First-principles data

crystal; symmetry; case; method; remark; result; observed
Zr4CN3; P4/mmm; -; DFT (PBEsol); -; "calculated density 7.227 g/cc; avg. NN distance rNN 2.282 Å; cell length a 3.239 Å; unit-cell parameter c 9.176 Å; mean Zr-site bond distance (CN = 6) 2.292 Å"; -
2H-silver; -; -0.5% biaxial strain in the (0001) plane; EAM (force field); -; "strain energy 0.540 meV/atom; mean in-plane normal stress in the tension-positive convention -1.028 GPa"; -
BeO; Fm-3m; -; DFT (PBE); -; V/N 6.0 Å³ per atom; BeO (P63mc): volume = 6.90 Å³/atom (diffraction)
KAuTe; P63/mmc; -; DFT (PBEsol); -; ΔEf -0.63 eV atom⁻¹; -
B2PSb; R3m; +3% uniaxial strain along [0001], other dimensions held; r2SCAN+D4; -; "reciprocal of the direction-averaged inverse hole effective mass 0.247 m_0; strain energy 12.78 meV/atom; uniaxial stress σ (positive in tension) 9.104 GPa"; -
BaMg2Bi2; P-3m1; -; PET-OMAD-S (machine-learned potential); -; "elastic stiffness c44 23.13 GPa; Poisson's ratio (Voigt–Reuss–Hill average) 0.242; vL (polycrystal) 3.119 km s⁻¹; transverse elastic wave velocity in the polycrystal 1.819 km s⁻¹; Debye temperature from elastic constants 186.6 K"; -
α-magnesium antimonide; -; -1.5% uniaxial strain along [11-20], other dimensions held; DFT (PBEsol); -; "strain energy 1.453 meV/atom; uniaxial stress σ (positive in tension) -1.202 GPa"; -
NaLiN2O6; R-3; -; PET-OMAD-S (machine-learned potential); -; "G_Hill 18.04 GPa; Young's modulus E in the Hill approximation 46.17 GPa; largest normal-mode wavenumber at the simulation cell's Brillouin-zone center 1388 1/cm; energy relative to the composition-weighted average of NaNO3 and LiNO3 in their R-3c forms 1.589 meV/atom; Poisson's ratio (Voigt–Reuss–Hill average) 0.280; vL (polycrystal) 5.008 km s⁻¹"; -
B1 barium oxide; -; -; PET-OMAD-S (machine-learned potential); -; bulk modulus B0 73 GPa; bulk modulus = 72 GPa (rock salt, 280 K, adiabatic, Hill average of single-crystal constants, ultrasonic pulse)
t-lanthanum vanadate; -; -; DFT (r2SCAN); doubtful: it includes the strain energy of another functional's geometry; ΔEf -3.30 eV atom⁻¹; -
D022 tantalum trialuminide; -; at 3 GPa; DFT (r2SCAN); doubtful; electrical resistivity at 300 K 21.1 μΩ·cm; TaAl3 (I4/mmm) at ambient pressure: resistivity = 141.9 μΩ cm
MgZnSSe; P3m1; -; PET-OMAD-S (machine-learned potential); -; "G_Hill 21.50 GPa; Young's modulus E in the Hill approximation 57.37 GPa; elastic stiffness c11 86.59 GPa; elastic stiffness c12 43.72 GPa; elastic stiffness c13 37.70 GPa; elastic stiffness c33 108.4 GPa"; -
WMoC; I-4m2; -; PET-MAD-S 1.6 (machine-learned potential); -; bulk modulus B0 297 GPa; -
wurtzite InN; P63mc; -; DFT (r2SCAN); -; V/N 15.6 Å³ per atom; volume = 15.39 Å³/atom (diffraction)
TaMo2; P-3m1; -; DFT (PBE); -; "N(E) within ~0.2 eV of EF 0.517 states/eV per atom; average vF 7.089 10⁵ m/s"; -
B20 CoSi; P213; at 1.5 GPa; DFT (PBEsol); -; "G_Hill 130.9 GPa; Young's modulus E in the Hill approximation 334.1 GPa; elastic stiffness c11 419.3 GPa; elastic stiffness c12 163.8 GPa; elastic stiffness c44 133.0 GPa; Poisson's ratio (Voigt–Reuss–Hill average) 0.276"; CoSi (P213) at ambient pressure: C11 = 354.3 GPa (single crystal, 6.5 K, sound velocities), C12 = 131.3 GPa (single crystal, 300 K), C44 = 115.9 GPa (single crystal, 300 K)
Ti2CS; P63/mmc; +1% biaxial strain in the (0001) plane; PW91; -; "N(E) within ~0.2 eV of EF 0.283 states/eV per atom; strain energy 2.842 meV/atom; mean in-plane normal stress in the tension-positive convention 3.587 GPa"; -
RuIrAgCu; P3m1; -; DFT (PBEsol); -; bulk modulus B0 219 GPa; -
vacancy-ordered double perovskite cesium hexachlorostannate; -; -0.5% biaxial strain in the (001) plane; DFT-LDA; -; me* 0.54 m_0; -
Sc2GaN3; P-3m1; on the lattice of Sc2InN3; DFT (PBEsol); -; "avg. NN distance rNN 2.257 Å; mean Ga-site bond distance (CN = 6) 2.232 Å"; -
zinc silicon nitride; P3m1; -; DFT (PBEsol); -; "cell length a 3.044 Å; unit-cell parameter c 5.210 Å; calculated density 4.825 g/cc; avg. NN distance rNN 1.781 Å; minimum distance from N to its nearest neighbors 1.654 Å; first-shell N bond distance (max.) 2.083 Å"; -
CuIr; P-3m1; -; SevenNet-0 (machine-learned potential); -; "G_Hill 59.24 GPa; Young's modulus E in the Hill approximation 163.3 GPa; elastic stiffness c11 388.0 GPa; elastic stiffness c12 256.6 GPa; elastic stiffness c13 145.4 GPa; elastic stiffness c33 249.7 GPa"; -
ordered Sn0.5Ge0.25Si0.25; P-4m2; +2.4% biaxial strain in the (001) plane; DFT-LDA; -; V/N 27.3 Å³ per atom; -
AlB2-type hafnium diboride; P6/mmm; at 5 GPa; DFT (PBEsol); -; V/N 9.6 Å³ per atom; HfB2 (P6/mmm) at ambient pressure: volume = 9.90 Å³/atom (diffraction)